Computed values

B2 TlCl by HSEsol => zone-center TO phonon frequency 46.1 cm⁻¹; vs measured: zone-centre TO phonon 63 cm⁻¹ (infrared reflectivity oscillator fit)
LBO (LiB3O5) [Pna21], on the r2SCAN structure by DD-r²SCANH => calculated minimum direct energy gap 10.78 eV; vs measured: band gap 7.78 eV (298 K, direct)
monoclinic Sm₂O₃ by r2SCAN => a 14.233 Å, b-axis length 3.614 Å, c-axis lattice parameter 8.856 Å, beta 99.92 °; vs measured: a = 14.16, b = 3.621, c = 8.84 Å (powder X-ray diffraction, on the paper's own axes)
α-Sm [R3̄m] by r²SCAN+D3 => a 3.649 Å, c-axis lattice parameter 26.221 Å; vs measured: a = 3.629, c = 26.2 Å (rhombohedral)
Cr₂O₃ [R3̄c] by SCAN => a 4.940 Å, c-axis lattice parameter 13.625 Å; vs measured: a = 4.96, c = 13.584 Å
alpha-CoI₂ [P3̄m1] by vdW-DF2 => atomic volume 34.4 Å³ per atom
1T-VSe2 [P-3m1] by HSEsol => a 3.385 Å, c-axis lattice parameter 6.239 Å; vs measured: a = 3.354, c = 6.097 Å (1T, single crystal, 300 K, synchrotron X-ray diffraction)
Bi₂Mo₃O₁₂ [P2₁/c] by HSEsol (remark: of the electrons alone, at long wavelengths) => refr. index 2.18, optical anisotropy Δn 0.124
hexagonal close-packed Tm by r2SCAN => atomic volume 30.5 Å³ per atom; vs measured: volume 30.27 Å³/atom (diffraction)
alpha-Mn₃O₄ by vdW-DF2 (remark: in its own antiferromagnetic order) => net magnetic moment μ 0.00 μ_B/atom; vs measured: saturation moment per atom 0.264 μB (body-centred tetragonal)
Mo [Im-3m] by vdW-DF3-opt2 => net magnetic moment μ 0.00 μ_B/atom
half-Heusler TiCoSb by AM05 => calculated minimum direct energy gap 1.80 eV